## BiF₃ (Pm3̄m, cubic)
r2SCAN meta-GGA results
volume: 23.2 A^3/atom
lab value: BiF3 (Fm-3m): volume 12.09 Å³/atom (295 K, diffraction)

## Li2NdTe2 (P-3m1)
r2SCAN meta-GGA results
volume: 26.6 A^3/atom

## CaBr₂ (P2₁/c, monoclinic)
r²SCAN+rVV10 results
volume: 29.4 A^3/atom
lab value: CaBr2 (Pnnm): volume 32.74 Å³/atom (diffraction)

## Ba6ZrO8 (Fm-3m)
HSE06 hybrid DFT results
volume: 20.7 A^3/atom